First-principles data

osmium sesquisilicide (space group No. 60) by BLYP -> average volume per atom 14.9 A^3/atom; vs measured: volume 13.74 Å³/atom (diffraction)